DFT results

Formula & Space group & Case & experimental value & Method & Remark & Result \\
\hline
Cs$_2$Sb$_2$Fe$_2$O$_7$ & P$\bar{3}$m1, no. 164 & - & - & PBE+U & - & largest local magnetic moment (spin contribution) 4.170 μ_B \\
ZrSi$_3$C$_2$Ge$_2$ & Pm, no. 6 & - & - & r2SCAN & - & density of states N(E) averaged over approximately E$_F$ ± 0.2 eV 0.280 states/eV per atom \\
ZrSiO$_4$ & F$\bar{4}$3m, no. 216 & - & - & PET-OMat-S (machine-learned potential) & - & lowest optical-branch frequency at the BZ center (negative for an imaginary mode) 50.46 cm-1 \\
α-MnTe & P6$_3$/mmc, no. 194 & +0.8% (0001) biaxial strain & - & PBE & - & net magnetic moment μ 0.0 μ_B/atom \\
WGeSi & Ibam, no. 72 & +2.4% strain applied along the [010] axis & - & r2SCAN & - & density of states N(E) averaged over approximately E$_F$ ± 0.4 eV 0.152 states/eV per atom; E$_{strain}$ 10.17 meV atom⁻¹; uniaxial stress (tension positive) 9.435 GPa \\
Pb$_6$SeTe$_5$ & P$\bar{3}$m1, no. 164 & +1% strain applied along the [11$\bar{2}$0] axis & - & LAK & doubtful & CBM effective mass 0.19 m_e \\
HCoS$_2$ & Cmcm, no. 63 & - & - & PBEsol & - & ρ$_{calc}$ 3.838 g/cc; mean nearest-neighbour distance 1.922 angstrom; lattice parameter along the a axis 3.360 angstrom; cell parameter along the b axis 14.51 angstrom; c-axis length 4.404 angstrom; average of the 6 shortest interatomic distances from the Co site 2.233 angstrom \\
Mg$_2$Cd$_4$Se$_3$Te$_3$ & P3m1, no. 156 & - & - & PET-OMAD-S (machine-learned potential) & - & lowest optical-branch frequency at the BZ center (negative for an imaginary mode) 19.15 cm-1 \\
niobium rhenium silicide (NbReSi) & P$\bar{6}$2m, no. 189 & - & - & r2SCAN & - & density of states N(E) averaged over approximately E$_F$ ± 0.2 eV 0.642 states/eV per atom \\
CoSb$_6$Se$_2$ & P$\bar{6}$2m, no. 189 & - & - & LDA & - & formation energy 0.1 eV atom⁻¹ \\
hafnium tantalum selenide (Hf$_3$TaSe$_8$) & - & 2D sheet & - & PBEsol & - & mean nearest-neighbour distance 2.617 angstrom; thickness between the outermost atoms 3.218 angstrom; lattice parameter along the a axis 7.261 angstrom; average of the 6 shortest interatomic distances from the Ta site 2.599 angstrom \\
hafnium zirconium nitride (Hf$_5$ZrN$_6$) & P$\bar{6}$m2, no. 187 & -2% (0001) biaxial strain & - & PET-MAD-S 1.6 (machine-learned potential) & - & E$_{strain}$ 15.38 meV atom⁻¹; half-trace of the in-plane stress tensor (compression negative) -11.43 GPa \\
tungsten oxide (WO$_3$) & Pm$\bar{3}$m, no. 221 & - & WO3 (P21/c): volume 13.22 Å³/atom (diffraction) & r2SCAN & - & volume per atom 14 A^3/atom \\
TiSiO4 & Cmmm & - & - & PBEsol & - & compression modulus 256 GPa \\
Ta$_2$VC$_2$Si & I4mm, no. 107 & - & - & r2SCAN & - & density of states N(E) averaged over approximately E$_F$ ± 0.2 eV 0.330 states/eV per atom \\
SnSiGe$_2$ & P3m1, no. 156 & +1.5% strain applied along the [11$\bar{2}$0] axis & - & GFN1-xTB (tight binding) & - & volume per atom 26 A^3/atom \\